Calculated properties

CaPd2In7 [I4/mmm]
functional: PBEsol
near-Fermi-level density of states (DOS, window half-width ≈ 0.2 eV): 0.353 states/eV per atom
G_VRH: 28.19 GPa
Hill-averaged Young's modulus: 74.16 GPa
c11: 111.3 GPa
c12: 36.90 GPa
c13: 49.68 GPa

cubic hafnium vanadate [Pa-3, No. 205]
functional: HSE06
lattice parameter along the a axis: 8.865 Å
experimental value: a = 8.753 Å (diffraction)

Cd7MgSe6Te2 [C2, No. 5], neutral lithium interstitial (Li_i), pure-element reservoirs, 32-atom supercell
functional: MACE-MPA-0 (machine-learned potential)
energy of formation: -0.56 eV

F8Fe2Hf [I-42m, No. 121]
functional: SOGGA
maximum local spin moment: 3.667 μB

Co4FeHf2Ni2 [C2, No. 5]
functional: PBEsol
near-Fermi-level density of states (DOS, window half-width ≈ 0.4 eV): 1.279 states/eV per atom
spin polarisation of the electronic states near the Fermi level: -34.27 %
maximum local spin moment: 1.794 μB
excess enthalpy over a mechanical mixture of C2/m Hf2FeCo6 and C2/m Hf2FeNi6: -3.408 meV per atom

NbRh [Pmma, No. 51]
functional: r2SCAN+rVV10
near-Fermi-level density of states (DOS, window half-width ≈ 0.4 eV): 0.850 states/eV per atom

stannite Cu2HgSnSe4 [I-42m], Ru substituting for Sn, 1 in 5
functional: r2SCAN+rVV10
energy of substitution: 1.50 eV

Li2TlCl3, (010) film, about 8 Å thick (on the ordered crystal's own axes), with Cs for the outermost Tl
functional: PBEsol
E_vac − E_VBM: 5.76 eV

K2MnI2Cl4 [I4/mmm]
functional: N12
remark: doubtful: the cell and its end members may not have kept one structure
excess enthalpy over a mechanical mixture of Fm-3m K2MnCl6 and Fm-3m K2MnI6: 12.44 meV per atom

FeRh4Si2 [R-3m, No. 166], nickel atom occupying an iron lattice site (Ni_Fe), site fraction 1/4
functional: HSE06
remark: doubtful: it includes the strain energy of another functional's geometry
energy of substitution: 0.39 eV

Cu2Te [C2/m], neutral Te interstitial, 24-atom cell
functional: SG4
near-Fermi-level density of states (DOS, window half-width ≈ 0.4 eV): 0.297 states/eV per atom

mu-phase Ni7Ta6, (10-11)-oriented surface, film thickness 12.3 Å
functional: HSE06
remark: doubtful: it includes the strain energy of another functional's geometry
surface energy γ: 2.89 J m-2

Ca4Fe4P4C3N [I4mm]
functional: HSE06
near-Fermi-level density of states (DOS, window half-width ≈ 0.4 eV): 0.270 states/eV per atom
spin polarisation of the electronic states near the Fermi level: 0.75 %
maximum local spin moment: 2.468 μB
excess enthalpy over a mechanical mixture of P4/nmm CaFePN and P4/nmm CaFePC: -34.16 meV per atom

O4PtSn [I41md, No. 109]
functional: HSE06
calculated widest DOS gap near the Fermi level E_F: 2.610 eV
calculated HOMO-LUMO gap: 2.610 eV

Mn2FeSi [I4/mmm]
functional: r2SCAN
remark: doubtful: the cell may not be fully relaxed
lattice parameter along the a axis: 4.099 Å
cell length c: 11.55 Å

Ba2MoO6W [Fm-3m, No. 225]
functional: LAK
volume per atom: 14.0 Å^3/atom

CaO3Pd [P6322, No. 182]
functional: r2SCAN
enthalpy of formation: -1.64 eV atom⁻¹

lithium orthoantimonate [P2/c, No. 13], (010)-oriented surface, film thickness 12.2 Å
functional: LDA
EA: 4.67 eV

AsGaIn5P5 [Cm, No. 8], tellurium atom occupying a phosphorus lattice site (Te_P) (site 5 of 5), site fraction 1/15
functional: MACE-MPA-0 (machine-learned potential)
energy of substitution: 0.11 eV

AsBaFMg, (100)-oriented film, roughly 11 angstroms thick, using the ordered phase's crystallographic axes, outermost arsenic atoms replaced by phosphorus
functional: HLE16
EA: 2.24 eV

Ni4W [I4/m, No. 87]
functional: HSE06
calculated bandgap: 0.00 eV

InScZr, (100)-oriented film, t ≈ 8 Å, outermost In atoms replaced with Pb
functional: TASK
remark: doubtful
near-Fermi-level density of states (DOS, window half-width ≈ 0.2 eV): 0.847 states/eV per atom

tetragonal digallium pentatelluride [I4/m, no. 87], Au substituting for Te (4-fold site), substituted fraction x = 1/20
functional: HSE06
calculated widest DOS gap near the Fermi level E_F: 0.774 eV
calculated HOMO-LUMO gap: 0.000 eV
experimental value: Ga2Te5 (I4/m): smallest direct gap 1.36 eV (film, optical absorption corrected for scattering)

Zr3VTe8 [R-3m], sheet, 1 layer
functional: HSE06+D3(BJ)
remark: doubtful: it includes the strain energy of another functional's geometry
enthalpy of formation: -0.69 eV atom⁻¹